Simulation summary

| Crystal | Symmetry | Functional | Remark | Mean atomic volume [A^3/atom] | experiment |
|---|---|---|---|---|---|
| B20 MnSi | - | DFT-LDA | - | 10.9 | volume = 11.82 Å³/atom (diffraction) |
| GaPRu₂ | P2₁ | PET-MAD-S 1.6+D3(BJ) (machine-learned potential) | - | 13.6 | - |
| AsH₂O₁₀PZn₄ | P1 | MACE-MPA-0 (machine-learned potential) | - | 11.9 | - |
| AlIn₂N₆Sc₃ | C2/m | DFT-LDA | - | 10.9 | - |
| Ca₄HfO₁₂Sn₃ | P1̄ | SevenNet-l3i5+D3(BJ) (machine-learned potential) | - | 12.6 | - |
| Ga3PAs2 | Imm2 | PET-MAD-S 1.6 (machine-learned potential) | - | 21.9 | - |
| GeO₈Sn₃ | Immm | GGA-PBEsol | - | 11.5 | - |
| As₂O₈Pb₃ | C2 | SevenNet-0 (machine-learned potential) | - | 16.7 | As2O8Pb3 (P21/c): volume = 15.04 Å³/atom (diffraction) |
| CdSSeZn | R3m | PET-OMAD-S+D3(BJ) (machine-learned potential) | - | 22.8 | - |
| Cd₆Hg₃Se₂Te₈Zn | C2 | Stillinger-Weber (force field) | - | 32.0 | - |
| Cs₂O | Pnnm | PBEsol+D3 | doubtful: it relaxed to a cell whose proportions differ from the given one's by over 8% | 29.4 | Cs2O (R-3m): volume = 33.10 Å³/atom (diffraction) |
| AlIn3GaP5 | Pm | GGA-PBE | - | 24.1 | - |
| HgS₂Zn | P3m1 | Stillinger-Weber (force field) | - | 22.3 | - |
| zincblende GaP | - | MACE-MPA-0 (machine-learned potential) | - | 20.9 | volume = 20.24 Å³/atom (diffraction) |
| NiAs-type CrSb | P63/mmc | GGA-PBE | - | 20.6 | volume = 19.88 Å³/atom (diffraction) |
| Pd₂S₃Te | P2₁ | GGA-PBE | - | 19.0 | - |
| CoFe₂Pd | P4/mmm | GGA-PBEsol | - | 12.1 | - |
| AlBiGaO₆Sc | R3 | MACE-MPA-0 (machine-learned potential) | - | 11.3 | - |
| Al₂CoCu | Cmme | EAM (force field) | doubtful: it relaxed to a cell whose proportions differ from the given one's by over 8% | 14.2 | - |
| O₄Sc₂Zn | R3m | GGA-PBEsol | - | 11.8 | - |
| Ag₄CaCdI₂N₂ | I4/mmm | GGA-PBEsol | doubtful | 19.2 | - |
| YCo2B2 | I4/mmm | GGA-PBE | - | 11.8 | volume = 11.84 Å³/atom (diffraction) |
| HfO2 | P42/nmc | SevenNet-0 (machine-learned potential) | - | 11.3 | HfO2 (P21/c): volume = 11.53 Å³/atom (diffraction) |
| Cu₃Zn₂ | Immm | GGA-PBE | - | 12.9 | - |
| In4Ga4P2Sb5As | Fmm2 | GGA-PBE | - | 29.7 | - |
| GeSiO4 | P21212 | MACE-MPA-0 (machine-learned potential) | - | 8.7 | - |
| Br₄Cs₂I₂Pd | I4/mmm | PET-MAD-S 1.6 (machine-learned potential) | - | 36.8 | volume = 36.38 Å³/atom (diffraction) |
| CoFeNi₂ | Pmmm | GGA-PBEsol | - | 10.6 | - |
| Al₂As₅Ga₂In | Cm | GGA-PBE | - | 24.8 | - |
| CdHg₃Mg₂Te₆ | C2 | PET-MAD-S 1.6+D3(BJ) (machine-learned potential) | - | 34.2 | - |
| AsIn₄PSb₂ | Pm | PET-OMat-S+D3(BJ) (machine-learned potential) | - | 30.9 | - |
| La2ScTiO6 | I4/m | GGA-PBE | - | 12.9 | - |